First-principles data

| Crystal | Space group | Functional | Refractive index | Birefringence | observed |
|---|---|---|---|---|---|
| LaBiO$_2$Se | I4mm | r2SCAN, of the electrons alone, at long wavelengths | 2.762 | 0.192 | - |
| SmVO4 | I41/a | r2SCAN, of the electrons alone, at long wavelengths | 2.135 | 0.086 | - |
| Rb₂NaBiF₆ | P2₁/c | r2SCAN, of the electrons alone, at long wavelengths | 1.499 | 0.004 | - |
| layered perovskite rubidium lanthanum tantalate | - | r2SCAN, of the electrons alone, at long wavelengths | 1.962 | 0.141 | - |
| neodymium orthotantalate (NdTaO$_4$) | P2$_1$ | r2SCAN, of the electrons alone, at long wavelengths | 2.157 | 0.046 | - |
| YCd2AuSe4 | P-3m1 | r2SCAN, of the electrons alone, at long wavelengths | 2.447 | 0.198 | - |
| Er$_3$CuSiS$_7$ | P6$_3$ | r2SCAN, of the electrons alone, at long wavelengths | 2.626 | 0.054 | - |
| K2PtCl6-type thallium hexachlorozirconate | - | r2SCAN, of the electrons alone, at long wavelengths | 1.914 | 0.000 | - |
| LaBiNb$_2$O$_8$ | C2 | PBEsol, of the electrons alone, at long wavelengths | 2.426 | 0.182 | - |
| magnesium dihydride (MgH$_2$) | R3 | r2SCAN, of the electrons alone, at long wavelengths | 1.842 | 0.000 | MgH2 (alpha, rutile type, P42/mnm): refractive index = 1.95 (at 589.3 nm, in the basal plane, optical measurement) |
| lambda-ditantalum pentoxide | - | r2SCAN, of the electrons alone, at long wavelengths | 2.306 | 0.326 | Ta2O5 (phase not stated): refractive index = 2.27 (at 488 nm) |
| Tl3PO4 | P63 | r2SCAN, of the electrons alone, at long wavelengths | 2.066 | 0.056 | - |
| Li2SO4·H2O | P21 | r2SCAN, of the electrons alone, at long wavelengths | 1.481 | 0.031 | refractive index = 1.4593 (single crystal, at 667.8 nm, least principal value, 298 K), size of the birefringence = 0.025 (single crystal, at 532 nm) |
| ThVN3 | Ima2 | r2SCAN, of the electrons alone, at long wavelengths | 3.730 | 0.551 | - |
| magnesium carbodiimide (MgCN$_2$) | R$\bar{3}$m | r2SCAN, of the electrons alone | 1.791 | 0.505 | - |
| InHfTaN4 | Ima2 | r2SCAN, of the electrons alone, at long wavelengths | 2.875 | 0.082 | - |